DFT results

We ran DFT-r2SCAN on Mn2Fe3 in No. 15 and found that its total magnetic moment per atom is 3.17 μB/atom.

When the (310) surface of Ti3Zn2N in P4132 is calculated with DFT-PBEsol, the specific surface energy is 2.28 J/m2.

When CaSn4Te5 in No. 166 is calculated with r2SCAN+rVV10, the crystallographic density Dx is 5.98 g/cc, the ΔE vs. competing phases is 27 meV per atom and the cohesive energy (E_coh) is 3.45 eV per atom.

When A15 V3Ir in No. 223 is calculated with DFT-r2SCAN, the total magnetic moment per atom is 0.00 μB/atom.

We ran DFT-r2SCAN on the (001) surface of Mg2HgZnS4 in No. 121 and found that its specific surface energy is 0.66 J/m2.

When Sr2Bi in No. 139 is calculated with DFT-r2SCAN, the shear modulus is 21 GPa and the E is 49 GPa.

When scheelite-type BaWO4 in I41/a is calculated with DFT-HSE06, the average volume per atom is 17.0 Å³ per atom.

When SmHI2 in No. 194 is calculated with rev-vdW-DF2, the average volume per atom is 27.4 Å³ per atom.

When chalcopyrite ZnSiP2 in I-42d is calculated with the relaxation of a second structure type (r2SCAN), the DFT band gap change on transformation to the α-NaFeO2-type structure is -1.56 eV and the V(α-NaFeO2 type)/V(original phase) − 1 is -17.8 %.

We ran DFT-r2SCAN on CaGa in No. 63 and found that its formation energy from the elements is -0.54 eV per atom.

We ran DFT-HSE06 on ZrP2O7 in Pnnm and found that its total magnetic moment per atom is 0.00 μB/atom.

We ran DFT-r2SCAN on RhBO3 in No. 167 and found that its average volume per atom is 9.0 Å³ per atom.

When CdGaAlTe4 in I-4 is calculated with DFT-r2SCAN, the crystallographic density Dx is 5.19 g/cc, the ΔE vs. competing phases is 0 meV per atom and the cohesive energy (E_coh) is 2.90 eV per atom.

We ran DFT-r2SCAN on the (10-11) surface of Sc3Sn in No. 194 and found that its specific surface energy is 1.34 J/m2.

We ran DFT-r2SCAN on the (20-25) surface of Mg2RhCu3 in No. 166 and found that its work function φ is 3.88 eV.

We ran a learned potential, on a structure that the potential relaxed and DFT didn't on ScGa in Cmcm and found that its MLIP-relaxed volume (no DFT relaxation) is 19.85 Å³ per atom, its MLFF formation energy E_form of the MLFF-optimised structure without DFT re-optimisation is -0.632 eV per atom and its energy relative to competing phases from a machine-learning potential, on a geometry optimized with the potential but not with DFT is -13 meV per atom. Measurements on it find a volume of 19.98 Å³/atom (diffraction).